DFT results

PBEsol predicts that CoAg2Al3 (No. 156) (spin-unpolarized) has a volume of 14.9 A^3/atom.
LAK gives Na2PdO6 (No. 148) a volume of 11.3 A^3/atom.
PBE predicts that Co3Fe (No. 12) has a volume of 11.1 A^3/atom.
PW91 gives HgIn2As2Br2 (No. 5) a volume of 33.2 A^3/atom.
LDA gives TiGe3O8 (No. 71) a volume of 9.6 A^3/atom.
PBE+D3(BJ) gives ZrSe2 (No. 164) a volume of 24.3 A^3/atom.
PET-OMat-S (machine-learned potential) gives FeCoB2 (No. 119) (uniaxial strain ε = -0.5% along [100]) a volume of 7.9 A^3/atom.
r2SCAN gives CdF2 (No. 136) a volume of 15.3 A^3/atom. As measured, CdF2 (Fm-3m) has a volume of 13.03 Å³/atom (diffraction).
PBE+D3(BJ) predicts that Ta3NbS8 (No. 44) has a volume of 18.4 A^3/atom.
rVV10 predicts that NbPtSe4 (No. 10) has a volume of 23.4 A^3/atom.
LDA gives Pb2Sn8Se5Te5 (No. 8) ((001) biaxial strain, ε = -1.6%) a volume of 28.1 A^3/atom.
PET-OMat-S (machine-learned potential) predicts that Hg2TeS (No. 123) (under 1 GPa) has a volume of 25.3 A^3/atom.
MACE-MPA-0 (machine-learned potential) gives Li3Ga (No. 225) (uniaxial strain ε = +0.5% along [111]) a volume of 16.3 A^3/atom.
PET-OMAD-S (machine-learned potential) predicts that BaSrHfNbO6 (F-43m) has a volume of 13.7 A^3/atom.
PBEsol gives K3CrF6 (No. 225) a volume of 16.5 A^3/atom.
GFN1-xTB (tight binding) gives WSSe (No. 187) ((0001) biaxial strain, ε = -0.8%) a volume of 17.7 A^3/atom.
LDA predicts that ScIn3O6 (R3) (+2% uniaxial strain along [11-20]) has a volume of 12.2 A^3/atom.
PET-OMat-S (machine-learned potential) gives SrCr2As2 (No. 139) (remark: doubtful: it relaxed to a cell whose proportions differ from the given one's by over 8%) a volume of 20.4 A^3/atom.
PET-OMAD-S (machine-learned potential) gives Li3Bi (P63/mmc) a volume of 20.6 A^3/atom.
PBEsol predicts that Sc2Hf2Al3 (P6/mmm) has a volume of 19.2 A^3/atom.
PBE gives hexagonal diamond Si (P63/mmc) (+0.5% biaxial strain in the (10-10) plane) a volume of 20.6 A^3/atom. When unstrained Si (Fd-3m) is measured, the volume is 20.02 Å³/atom (298 K, diffraction).
r2SCAN gives PbFCl-type ZrOS (uniaxial strain ε = -2% along [110]) a volume of 13.7 A^3/atom. Measurements on unstrained ZrOS (P213) find a volume of 15.40 Å³/atom (diffraction).
PBEsol gives LaAuCdCu (No. 216) (under 4 GPa) a volume of 20.2 A^3/atom.
GFN1-xTB (tight binding) gives SnGe (I-4m2) (+0.8% biaxial strain in the (001) plane) a volume of 28.7 A^3/atom.